DFT results

DFT-PBEsol run on TlPbI3 in Cmcm finished: CBM effective mass = 0.32 m0
r2SCAN+D3(BJ) run on tungsten vanadium sulfide WVS4 in Cmm2 finished: crystal density = 5.704 g/cm³, average nearest-neighbor distance = 2.357 angstrom, cell length a = 3.177 angstrom, lattice parameter b = 12.11 angstrom, lattice parameter c = 5.492 angstrom, ⟨dNN⟩ (V site, 6-fold coordination) = 2.351 angstrom
DFT-PBEsol run on beta′-TaRu, at 4 GPa finished: atomic volume = 15.3 Å3/atom [experimental value: TaRu (P4/mmm) at ambient pressure: volume = 15.96 Å³/atom (diffraction)]
SOGGA run on intermetallic Cu2InBi3 in Amm2 (remark: doubtful: it includes the strain energy of another functional's geometry) finished: formation energy from the elements = 0.18 eV per atom
DFT (r2SCAN) run on Ta2Mo5 in C2/m finished: atomic volume = 16.2 Å3/atom
DFT-PBEsol run on cubic K2SiF6 in Fm-3m finished: static dielectric constant ε0 = 5.7
PBEsol+SOC run on intermetallic Mn6InGa3Al2 in Cm finished: magnetization M = 1.21 Bohr magnetons per atom
hybrid DFT (HSE06) run on thallium niobium oxide TlNbO4 in P2/c, on the lattice of InNbO4 finished: CBM effective mass = 0.81 m0
vdW-DF-cx run on antiperovskite Sc3InN, +1.5% uniaxial strain along [001] finished: DOS within ~0.2 eV of EF = 0.476 states/eV per atom, strain energy = 2.525 meV per atom, uniaxial stress σ (positive in tension) = 2.946 GPa
r2SCAN+SOC run on intermetallic Ir2CuAl in P4/mmm finished: DOS within ~0.2 eV of EF = 0.878 states/eV per atom
DFT (LDA) run on intermetallic Sc2MnCuGa4 in Amm2 finished: DOS within ~0.2 eV of EF = 0.589 states/eV per atom, spin polarisation of the electronic states near the Fermi level = -36.66 %, highest spin magnetic moment among all atomic sites = 2.346 μ_B
BEEF-vdW run on Pt12CoNi2 in I4/m finished: magnetization M = 0.45 Bohr magnetons per atom
HSE06+D3 run on Sn6H16O4P2 in P-1, +1.5% biaxial strain in the (100) plane finished: calculated Eg^dir = 3.610 eV, hole conductivity effective mass (directional harmonic mean) = 1.347 m0, strain energy = 0.328 meV per atom, average in-plane normal stress (+ tensile, − compressive) = 0.319 GPa
hybrid DFT (HSE06) run on intermetallic YCu2Sn2 in P4/nmm, -1% biaxial strain in the (001) plane finished: DOS within ~0.2 eV of EF = 0.281 states/eV per atom, strain energy = 1.669 meV per atom, average in-plane normal stress (+ tensile, − compressive) = -1.308 GPa
DFT (r2SCAN) run on intermetallic Cr3Rh4 in I4/mmm finished: atomic volume = 12.8 Å3/atom
DFT-PBEsol run on Ga4As3Bi in Amm2, Imm2 order finished: atomic volume = 25.1 Å3/atom